B1 LuTe
functional: DFT (PBEsol)
atomic volume: 26.4 A^3/atom
experiment: volume 26.48 Å³/atom (diffraction)